Q: What does PET-OMat-S (machine-learned potential) give for monoclinic indium monoselenide (remark: doubtful: it includes the strain energy of another functional's geometry)?
A: The energy relative to the R3m phase is 45.14 meV/atom.

Q: What does r²SCAN give for CrS4V (space group Imma) (at 2 GPa)?
A: The average DOS within approximately ±0.4 eV of the Fermi level is 0.463 states/eV per atom, the electron spin polarization in an energy window around EF is 31.23 % and the maximum spin magnetic moment on a single atom is 2.466 μB.

Task: estimate the GGA-PBEsol result for CaPb (space group P4/mmm).
Answer: average DOS within approximately ±0.4 eV of the Fermi level 0.419 states/eV per atom

Task: estimate the GGA-PBEsol result for ordered Ba0.5Sr0.5TiO3 (space group Imm2) (uniaxially strained by +2.4% along [100], zero transverse strain).
Answer: average nearest-neighbour interatomic distance 2.051 Å, smallest first-neighbour distance of titanium 1.870 Å and longest Ti–neighbour distance in the first coordination sphere 2.140 Å

Q: What does PBE+D4 give for CdS5 (space group Pmn2_1)?
A: The calculated band gap is 0.84 eV.

Q: What does PET-OMat-S (machine-learned potential) give for C3Si3Sn2 (space group R3m)?
A: The E_f is 1.11 eV per atom.

In the lab, IrO2 (P42/mnm) shows a volume of 10.68 Å³/atom (diffraction).
Q: What does vdW-DF-C09 give for iridium oxide (IrO2) (space group Pa-3)?
A: The volume is 9.6 Å^3/atom.

Task: estimate the GGA-PBEsol result for Cd2HgTe3 (space group I-4m2) (-2.4% equibiaxial strain in (001)) (remark: without LO-TO splitting).
Answer: highest phonon wavenumber at q = 0 (without LO–TO splitting) 154 cm^-1

Q: What does GGA-PBE give for an ultrathin sheet of AlInSTe2?
A: The E_f is -0.38 eV per atom.

Task: estimate the GGA-PBEsol result for ordered GaP0.25As0.75 (space group Amm2) (+3% equibiaxial strain in (001)).
Answer: lowest zone-centre optic mode frequency (negative when imaginary) 61.54 cm^-1

Experimentally, LiI (P63mc) has an optical gap of 6.12 eV (film, exciton spectrum).
Task: estimate the GGA-PBE result for LiI (space group P63mc).
Answer: calculated lowest direct band-gap energy E_dir 4.384 eV

Task: estimate the HSE03 result for α-FeSO4 (space group Cmcm) (+2.4% uniaxial strain along [100], other dimensions held).
Answer: magnetic moment per atom 0.67 μB per atom

Q: What does r²SCAN give for ordered W0.5Mo0.5N (space group Imm2) (uniaxially strained by +2% along [100], zero transverse strain)?
A: The average nearest-neighbour interatomic distance is 2.171 Å, the smallest first-neighbour distance of molybdenum is 2.166 Å and the longest Mo–neighbour distance in the first coordination sphere is 2.230 Å.

Q: What does LDA give for ordered Ga0.75Al0.25P (space group P3m1)?
A: The volume is 20.1 Å^3/atom.

Q: What does r²SCAN give for H7Na5O18Se4 (space group P-1) ((010) in-plane biaxial strain of +2.4%, no out-of-plane cell relaxation)?
A: The average nearest-neighbour interatomic distance is 1.512 Å, the smallest first-neighbour distance of sodium is 2.290 Å and the longest Na–neighbour distance in the first coordination sphere is 2.939 Å.

Q: What does GGA-PBEsol give for Ba2Bi (space group I4/mmm)?
A: The average DOS within approximately ±0.2 eV of the Fermi level is 0.690 states/eV per atom.